First-principles data

At the r²SCAN+U level, Fe11Mo6O32 (P-42m, No. 111) shows a volume of 12 Å³/atom.
At the r2SCAN meta-GGA level, Tl2MoO6 (P321) shows a volume of 13 Å³/atom.
At the r2SCAN meta-GGA level, Ta5N3 (Cmc21, No. 36) shows a volume of 13 Å³/atom.
According to r²SCAN+U, CaAgVO4 (P-1, No. 2) (NSP calculation) has a volume of 13 Å³/atom. When CaAgVO4 (Pnma) is measured, the volume is 13.83 Å³/atom (diffraction).
According to r2SCAN meta-GGA, PdAs2O6 (P-31m) has a volume of 11 Å³/atom.
According to r²SCAN+rVV10, NbWS5 (Pm, No. 6) has a volume of 20 Å³/atom.
According to r2SCAN meta-GGA, Mg4HfTa3O10 (P-1) (no spin) has a volume of 12 Å³/atom.
At the r²SCAN+rVV10 level, Y2VTe5 (P-1, No. 2) shows a volume of 32 Å³/atom.
According to DFT (PBEsol), YSc3O6 (R3, No. 146) has a volume of 12 Å³/atom.
According to r2SCAN meta-GGA, NiAl2ZrN4 (C2/m, No. 12) has a volume of 11 Å³/atom.
According to r2SCAN meta-GGA, SrPbSb2O8 (P-1, No. 2) has a volume of 13 Å³/atom.
At the r2SCAN meta-GGA level, V2GaSn (P4/nmm, No. 129) shows a volume of 17 Å³/atom.
According to r2SCAN meta-GGA, MgSnP2 (I-42d) has a volume of 25 Å³/atom.
At the r²SCAN+rVV10 level, MgSb5 (C2/m, No. 12) shows a volume of 30 Å³/atom.
At the r2SCAN meta-GGA level, cesium auride (I41/acd, No. 142) shows a volume of 38 Å³/atom. When CsAu (Pm-3m) is measured, the volume is 38.60 Å³/atom (293 K, diffraction).
According to r²SCAN+U, sigma-nickel pyrophosphate has a volume of 10 Å³/atom. Experiment gives it a volume of 10.42 Å³/atom (diffraction).
According to r2SCAN meta-GGA, Sr2LaSi (P42/n, No. 86) has a volume of 36 Å³/atom.
According to r2SCAN meta-GGA, BaCoZnAs2 (Imma, No. 74) has a volume of 22 Å³/atom.
According to r²SCAN+U, K2Na2Li2Co2O5 (P42/mnm, No. 136) has a volume of 15 Å³/atom.
According to r²SCAN+rVV10, Bi2Sb3P3 (P-1) has a volume of 28 Å³/atom.
According to r²SCAN+rVV10, NH4Cu2F5·NH3 (Cc, No. 9) has a volume of 9 Å³/atom.
At the r2SCAN meta-GGA level, MnNb2N3 (P-62m, No. 189) shows a volume of 11 Å³/atom.
According to r²SCAN+rVV10, hafnium carbonate (P21/c, No. 14) has a volume of 12 Å³/atom.
According to r²SCAN+rVV10, Hg2GeBi4 (P21/m, No. 11) has a volume of 32 Å³/atom.